Simulation summary

## PtS [P4₂/m, #84], biaxial ε∥ = +2%, (100) plane
r²SCAN results
volume: 17.5 Å3/atom
experimental value: unstrained PtS (P42/mmc): volume = 18.36 Å³/atom (diffraction)